At the GGA-PBEsol level, Au2In2SnSb (space group Pmm2) shows a lattice parameter a of 4.692 Å, a length of lattice vector b of 4.734 Å, a unit-cell parameter c of 13.13 Å, a theoretical density of 9.836 g/cm³ and a mean distance to the closest neighbouring atom of 2.857 Å.
According to GGA-PBE, AlGaIn2N4 (space group Cm, no. 8) has a softest optical mode frequency at q = 0 (negative if unstable) of 92.16 cm^-1.
At the AM05 level, AuF4Sc (space group Cmmm, no. 65) (remark: doubtful) shows a directional harmonic mean hole mass ⟨1/mh*⟩⁻¹ of 2.221 m_e.
At the MACE-MPA-0 (machine-learned potential) level, W5N6 (space group P63/mcm) shows a softest optical mode frequency at q = 0 (negative if unstable) of -57.80 cm^-1.
At the GGA-PBE level, MoTi (space group Cmmm, no. 65) (-1.6% uniaxial deformation along [010]) shows an average DOS within approximately ±0.2 eV of the Fermi level of 1.280 states/eV per atom, a Fermi velocity averaged over the Fermi surface of 4.267 10⁵ m/s, a ΔE vs. the undeformed cell of 2.050 meV atom⁻¹ and a σ (uniaxial, tension positive) of -2.128 GPa.
At the r²SCAN level, GeSb4Se8Sn (space group R-3m, no. 166) (remark: doubtful: it includes the strain energy of another functional's geometry) shows an E_form of -0.2 eV atom⁻¹.
At the PET-OMAD-S (machine-learned potential) level, Ag2Se (space group Fm-3m) (+2.4% biaxial strain in the (001) plane, other dimensions held) shows a ΔE vs. the undeformed cell of 10.02 meV atom⁻¹ and an average in-plane stress (tensile positive) of 2.905 GPa.
At the GGA-PBEsol level, In3Al3Sb3PAs2 (space group Cm) (at 2 GPa) shows a V/N of 27 Å³ per atom.
At the GGA-PBE level, a two-dimensional crystal of Cl4Cr3InO4 (biaxial in-plane strain ε = -0.75%) shows a total magnetic moment per atom of 0.8 μB/atom.
According to EAM (force field), NiAg (space group P-6m2) has a C44 of 31.62 GPa, a ν (Hill average) of 0.369, a longitudinal sound speed in the polycrystalline material of 4.280 km/s, a polycrystalline shear wave velocity of 1.952 km/s and an elastic-constant Debye temperature TD of 268.4 K.
According to GGA-PBE, Co3Fe3Ni4 (space group P4mm, no. 99) (-1% uniaxial deformation along [001]) has a total magnetic moment per atom of 1.5 μB/atom. In experiments on unstrained Co3Fe3Ni4 (alloy, Fm-3m), the saturation moment per atom is 1.459 μB (saturation magnetisation from 60-300 K extrapolated to 0 K).
According to GGA-PBE, GaGeNb3V3 (space group R3, no. 146) has an E_form of -0.2 eV atom⁻¹.